Formula & Space group & System & Theory & Remark & Result & measured \\
\hline
tin selenide (SnSe) & Cmcm & under uniaxial strain of -1% in the [100] direction & vdW-DF-C09 & - & calculated bandgap energy 0.3 eV & unstrained SnSe (orthorhombic (GeS-type, Pnma)): band gap 0.99 eV (single crystal, 20 K, x-polarised optical absorption) \\
WTi3O8 & C2/m & - & PET-OMat-S (machine-learned potential) & - & GH 83.40 GPa; E_VRH 221.0 GPa; Hill-averaged Poisson ratio 0.325; longitudinal sound velocity vl (polycrystalline) 7.533 km s⁻¹; transverse sound velocity vt of the polycrystalline aggregate 3.836 km s⁻¹; Debye temperature from elastic wave velocities 573.4 K & - \\
Zr3HfO8 (zirconium hafnium oxide) & I-42m & - & SevenNet-l3i5 (machine-learned potential) & - & E_form -3.4 eV per atom & - \\
Mg3HgS2Se2 & P3m1 & - & SevenNet-0 (machine-learned potential) & - & minimum optical phonon frequency ω_min at the Γ point (imaginary modes negative) 27.30 cm^-1 & - \\
intermetallic Gd10RhCd3 & P6_3/mmc & - & PBE+U & - & E_form -0.3 eV per atom & - \\
rhombohedral BiAlO3 & R3c & - & DFT-PBEsol & - & E_form -2.2 eV per atom & - \\
CsCl-type RuAl & - & - & DFT-PBE & without LO-TO splitting & top zone-centre optical mode 311 cm^-1 & - \\
matlockite-type lanthanum oxyiodide & - & - & PBE+D3(BJ) & - & calculated direct band gap 3.362 eV & optical gap 4.82 eV (powder, diffuse reflectance edge) \\